DFT results

Task: estimate the PET-OMAD-S (machine-learned potential) result for Li3As [P6_3/mmc].
Answer: energy of formation -0.7 eV per atom
When it is measured, the formation enthalpy is -340 kJ/mol.

Task: estimate the HSE06+D3(BJ) result for AlB2N2P [P3m1].
Answer: calculated band gap 0.0 eV

Task: estimate the HSE06 hybrid DFT result for ordered GaP0.5Sb0.5 [I-42d].
Answer: volume 24 Å³ per atom

Task: estimate the DFT-LDA result for SrCdO2 [Pnma] (remark: doubtful: it includes the strain energy of another functional's geometry).
Answer: energy of formation -2.2 eV per atom

Q: What does PET-OMat-S (machine-learned potential) give for La2NiZnC [P4/mmm]?
A: The lowest optical phonon at the zone centre (negative if imaginary) is 58.15 cm⁻¹.

Q: What does HSE06 hybrid DFT give for AgAuGa2Se4 [I-4]?
A: The calculated band gap is 0.8 eV.

Q: What does rev-vdW-DF2 give for ordered Ta0.5Nb0.5Mn [P4/mmm]?
A: The density of states within about 0.2 eV of the Fermi level is 0.313 states/eV per atom and the mean Fermi velocity is 4.595 10⁵ m/s.

Task: estimate the r2SCAN meta-GGA result for CdPtH6 [R-3].
Answer: mean electron mass 0.34 electron masses

Q: What does HSE06 hybrid DFT give for Hf2NbRu2Cu [P4mm]?
A: The energy of formation is -0.5 eV per atom.

Task: estimate the rev-vdW-DF2 result for t-HfO2.
Answer: volume 11 Å³ per atom
In experiments on HfO2 (P21/c), the volume is 11.53 Å³/atom (diffraction).

Task: estimate the DFT-LDA result for Y2PtAg [Fm-3m] (remark: without LO-TO splitting).
Answer: top optical phonon 172 cm⁻¹

Q: What does r2SCAN meta-GGA give for Rh3PdGa2 [P-3m1]?
A: The density is 11.03 g/cm³, the mean distance to the nearest neighbour is 2.557 Å, the lattice constant a is 4.277 Å, the lattice constant c is 5.269 Å and the mean distance from the Pd site to its 14 nearest neighbours is 2.788 Å.